| Formula | Symmetry | System | Functional | Remark | E$_{form}$ [eV per atom] | experiment |
|---|---|---|---|---|---|---|
| Cd1 Mn1 S2 | #8 | - | PBEsol | - | -0.5 | - |
| Bi1 Te1 | #225 | - | PET-MAD-S 1.6 (machine-learned potential) | doubtful: it includes the strain energy of another functional's geometry | -0.1 | Bi1 Te1 (P-3m1): formation enthalpy = -34 kJ/mol (298 K, EMF of concentration cells) |
| H3 Mg1 Ti1 | #63 | - | PBEsol | - | -0.2 | - |
| Br6 Cs3 P1 | #225 | - | vdW-DF-cx | - | -1.7 | - |
| MgGeP2 | Pna21 | - | PET-OMat-S (machine-learned potential) | - | -0.3 | - |
| CaSrAl7Ge | P4mm | - | PET-OMat-S (machine-learned potential) | - | -0.2 | - |
| Ca3NiTiO6 | R-3c | - | PBE+U | - | -3.0 | - |
| rutile SnO$_{2}$ | #136 | - | PBEsol | doubtful: it includes the strain energy of another functional's geometry | -1.8 | formation enthalpy = -2.006 eV/atom (rutile) |
| C2 Mo1 Si1 | #156 | - | PBEsol | - | 0.3 | - |
| C2 Ge1 Pb3 | #156 | - | PBE | - | 1.1 | - |
| Al2 In1 N5 Sc2 | #160 | ordering with R3m symmetry, 12% of pairs unlike | rev-vdW-DF2 | doubtful: it includes the strain energy of another functional's geometry | -1.3 | - |
| chalcopyrite CuGaS$_{2}$ | - | - | PET-OMAD-S (machine-learned potential) | - | -0.6 | - |
| As2 Ge1 Zn1 | #160 | - | PBE+D3(BJ) | - | -0.1 | As2 Ge1 Zn1 (I-42d): formation enthalpy = -73.2 kJ/mol |
| Hf1 S3 Se1 W1 | #156 | - | r²SCAN | doubtful: it includes the strain energy of another functional's geometry | -1.1 | - |
| CsLaFeTaO6 | F-43m | - | PBE | - | -2.3 | - |
| LaMg2B | P6222 | - | PBE | - | 0.2 | - |
| O4 Sn1 Ti1 | #115 | - | PBE | - | -2.2 | - |
| Hf1 O8 Ti2 V1 | #8 | - | PBE | doubtful: it includes the strain energy of another functional's geometry | -3.0 | - |
| Ba2 O6 Sn1 Ti1 | #225 | - | PBE | - | -2.7 | - |
| L12 PdAu$_{3}$ | - | - | WC | doubtful: it includes the strain energy of another functional's geometry | -0.1 | PdAu3 (alloy, Fm-3m): formation enthalpy = -32 kJ/mol (298 K, direct reaction calorimetry) |
| Ni1 Pd1 Si1 | #216 | - | PBE | - | -0.5 | - |
| K2AuBiI6 | Fm-3m | - | PBEsol | - | -0.9 | - |
| TaAs | I41md | - | rev-vdW-DF2 | - | -0.5 | - |
| N2 Zr3 | #160 | - | PBEsol | - | -1.5 | - |